Computed values

We ran r2SCAN+rVV10 on Nb4Cu4BiLiCs10Te20 in C2, no. 5 and found that its density is 5.17 g/cm³, its energy above competing phases is 35 meV/atom and its cohesive energy is 3.44 eV/atom.
We ran a hydrogen-like model (on r2SCAN's band mass) on H_i in orthorhombic TaNaO3 in Pnma, no. 62 (remark: a hydrogen-like estimate) and found that its defect's donor level, below the conduction-band bottom is 0.00 eV and its defect's deepest level, from the nearer band edge is 0.00 eV.
When AlLaLiPN4 in I-4, no. 82 is calculated with PBEsol ΔSCF, scaled to measurement, the estimated energy of Ce³⁺'s lowest 4f-5d absorption is 2.60 eV.
When LiCuO2 in P-1 is calculated with r2SCAN+U, the bulk modulus is 88 GPa.